DFT results

SevenNet-0 (machine-learned potential) run on orthorhombic SrPbO3 [Cmcm] finished: E_form = -1.8 eV per atom; vs experiment: SrPbO3 (Pnma): formation enthalpy -949.4 kJ/mol (powder, 298.15 K, isoperibol solution calorimetry in 6M HCl)